* AlRhRuTi [F-43m, #216]: PET-OMAD-S (machine-learned potential) lowest zone-center optical phonon frequency (negative if imaginary) 228.2 cm⁻¹
* CCr2Ga [R-3m, #166]: PBEsol+DMFT largest lasting magnetic moment of any d shell in the paramagnetic regime 0.530 Bohr magnetons, maximum short-time (τ = 0) d-shell moment 1.988 Bohr magnetons
* BiCuP2Se6 [R-3, #148], two-dimensional crystal, 1 ML: HSE06+D3 theoretical direct gap Eg,dir 2.613 eV; vs experiment: bulk BiCuP2Se6 (P-31c): band gap = 1.2 eV (powder, 295 K, diffuse reflectance)
* Ni5GeS2 [I4/mmm], sheet, 2 layers: HSE06 theoretical VBM–CBM gap 0.00 eV
* AlB2-type B2V [P6/mmm, #191]: HSE06 theoretical VBM–CBM gap 0.00 eV; vs experiment: band gap = 0 eV (a metal, no gap)
* GaAl3As4 [P3m1], neutral Al vacancy (site 1 of 6), 64-atom cell, from the pure elements: HSE06 (remark: doubtful: it includes the strain energy of another functional's geometry) formation energy 4.67 eV
* ClLi(110) surface [F-43m, #216], film 11.5 angstroms in thickness: HSE06 theoretical direct gap Eg,dir 7.191 eV; vs experiment: bulk ClLi (NaCl structure, Fm-3m): band gap = 9.3 eV
* Ga3PAsSb [P21], Te substituting for Sb, 1 in 8: r²SCAN+D3(BJ) (remark: doubtful) ΔE_sub 0.40 eV
* Ge3Ir4La2Ni [P-4m2, #115]: HSE06 D(E) averaged from about 0.4 eV below to about 0.4 eV above EF 0.429 states/eV per atom
* Ge3In2N8Zn3 [Cmm2, #35], neutral point defect V_N (next to 3 Ge and 1 In), 32-atom supercell, referenced to the pure elements: PET-OMAD-S (machine-learned potential) formation energy 2.00 eV
* CoNi3Pt2(10-10) surface [P-3m1, #164], film 4.6 angstroms in thickness: HSE12s (remark: doubtful: the run may have ended in a false, metastable or unconverged electronic or spin state) magnetic moment 0.97 Bohr magnetons per atom
* zircon (O4SiZr): PBEsol C44 103.7 GPa, Voigt-Reuss-Hill Poisson ratio ν_VRH 0.301, polycrystalline P-wave velocity 8.759 km s⁻¹, polycrystalline transverse sound velocity 4.676 km s⁻¹, elastic-constant Debye temperature TD 700.9 K; vs experiment: C44 = 113.3 GPa (zircon), Poisson's ratio = 0.25 (zircon, 298 K), longitudinal speed of sound = 8.935 km/s (zircon, single crystal, 298 K, Hill average from single-crystal elastic constants, ultrasonic pulse), transverse speed of sound = 4.828 km/s (zircon, single crystal, 298 K, Hill average from single-crystal elastic constants, ultrasonic pulse), Debye temperature = 725 K (zircon, from elastic constants set iii)
* O5TaV(100) surface [P4/n, #85], film 13.6 angstroms in thickness: SevenNet-0 (machine-learned potential) E_surf 0.62 J/m2
* AlAuLu [P31m, #157], point defect Hf_Lu, sublattice concentration 1/9: HSE06 ΔE_sub 0.73 eV
* BrHIn(001) surface [C2/m, #12], film 13.4 angstroms in thickness: TM ionization energy 5.18 eV
* Al3C2NTi9 [P-3m1, #164]: r²SCAN density 4.251 g/cm^3, mean nearest-neighbor separation 2.244 Å, a 5.871 Å, lattice constant c 7.192 Å, average nearest-neighbor distance around N (CN = 6) 2.065 Å, average nearest-neighbor distance around C (CN = 6) 2.082 Å